We ran HISS+SOC on the strontium lead selenide SrPbSe2 (P4/mmm) and found that its calculated bandgap energy is 0.57 eV.

We ran HSE06 on the (100) surface of Sc2MnGe2 (P4/mbm) (13.0 Å film) (remark: not the ground state) and found that its calculated bandgap energy is 0.00 eV.

When CaPt2AlSi (P4/nmm) is calculated with HSE06, the calculated bandgap energy is 0.00 eV.

We ran r2SCAN on BaSrCa2Sb2O (Imm2) and found that its calculated bandgap energy is 1.09 eV.

When Cs5AuBr4 (I4/mmm) is calculated with HSE12, the calculated bandgap energy is 3.47 eV.

We ran TPSSh on In2Te5 (Cmc21) and found that its calculated bandgap energy is 1.35 eV.

When the thallium hafnium selenide Tl2HfSe3 (P2_1/m) is calculated with r2SCAN, the calculated bandgap energy is 0.90 eV.

When a (010)-oriented surface of indium gallium aluminum antimonide InGa4AlSb6 (Cm) (19.6 Å thin film) is calculated with BLYP, the calculated bandgap energy is 0.56 eV.

When CoSb2O6 (cobalt antimonate) (P-31m) is calculated with PBEsol+DMFT (remark: not the ground state), the calculated bandgap energy is 2.17 eV. As measured, CoSb2O6 (P42/mnm) has an optical gap of 1.82 eV (powder, UV-visible spectroscopy).

We ran HSE06 on the (100) surface of Y2Rh2Zn (Immm) (10.2 Å film) and found that its calculated bandgap energy is 0.00 eV.

When a (10-10)-oriented surface of Ir-Co-Pt compound IrCo4Pt (P-3m1) (6.8 Å thin film) is calculated with HSE06, the calculated bandgap energy is 0.00 eV.

We ran HISS on a (110)-oriented surface of Ca-Pd-Ag compound Ca3Pd2Ag (P4/mmm) (5.0 Å thin film) and found that its calculated bandgap energy is 0.00 eV.

When a (100)-oriented surface of hafnium vanadium germanide HfVGe (P4/nmm) (11.0 Å thin film) is calculated with HSE06, the calculated bandgap energy is 0.00 eV.

We ran optPBE-vdW on the Pt-Cu compound PtCu (Pmc2_1) and found that its calculated bandgap energy is 0.00 eV.

When MgAg2SiTe4 (I-42m) is calculated with HSE06, the calculated bandgap energy is 1.45 eV.

When a (100)-oriented surface of tungsten titanium carbide WTi3C4 (I4/mmm) (4.3 Å thin film) is calculated with PBEsol, the calculated bandgap energy is 0.00 eV.

We ran HSEsol on a (10-10)-oriented surface of Sc-Ag-In compound Sc3AgIn2 (P-3m1) (8.5 Å thin film) and found that its calculated bandgap energy is 0.00 eV.

We ran PBEsol on the Y-Pd compound Y3Pd2 (P4/mbm) and found that its calculated bandgap energy is 0.00 eV.

We ran HSE12s+SOC on a 2D sheet of ZrW2O8 (zirconium tungstate) (P-3m1) (1-layer) and found that its calculated bandgap energy is 5.12 eV. In experiments on bulk ZrW2O8 (P213), the band gap is 4.0 eV (powder).

When a (100)-oriented surface of indium aluminum antimonide In2Al3Sb5 (I-4m2) (4.5 Å thin film) is calculated with AM05, the calculated bandgap energy is 1.34 eV.

We ran HISS on a (11-20)-oriented surface of scandium indium sulfide Sc2InS (R-3m) (3.5 Å thin film) and found that its calculated bandgap energy is 0.00 eV.

We ran vdW-DF2 on a (11-20)-oriented surface of barium calcium bromide BaCa2Br6 (P-31m) (11.0 Å thin film) and found that its calculated bandgap energy is 3.91 eV.

When the cobalt nickel boride CoNiB (Fdd2) is calculated with HSEsol, the calculated bandgap energy is 0.00 eV.

We ran HISS on a thin film exposing the (110) face of Al2SbBi (thickness ≈ 9 Å, P substituted for the outermost Bi) and found that its calculated bandgap energy is 1.44 eV.

We ran TPSSh on the lithium barium bismuth antimonide Li2Ba2BiSb (Imma) and found that its calculated bandgap energy is 0.69 eV.

We ran HISS on the (100) surface of Rb2VCl3F (Immm) (6.3 Å film) (remark: not the ground state) and found that its calculated bandgap energy is 3.43 eV.

We ran HSE06 on a (10-11)-oriented surface of Pt-Cu-In compound Pt2CuIn4 (R-3m) (7.4 Å thin film) and found that its calculated bandgap energy is 0.00 eV.

We ran GW (G0W0@r2SCAN) on the Ge2SeTe(11-20) surface (R3m) (4.1 Å thin film) and found that its calculated bandgap energy is 1.93 eV.

When a (10-10)-oriented surface of Rh-Co compound Rh5Co (P-3m1) (6.9 Å thin film) is calculated with HSE06, the calculated bandgap energy is 0.00 eV.

We ran r2SCAN on NiAs-type vanadium monosulfide and found that its calculated bandgap energy is 0.00 eV.

We ran HSE06 on the (100) surface of TiMo8 (C2/m) (6.0 Å film) and found that its calculated bandgap energy is 0.00 eV.

We ran r2SCAN+SOC on a (101)-oriented surface of Mg-Ta-Rh compound MgTa4Rh5 (P4/mmm) (11.4 Å thin film) and found that its calculated bandgap energy is 0.00 eV.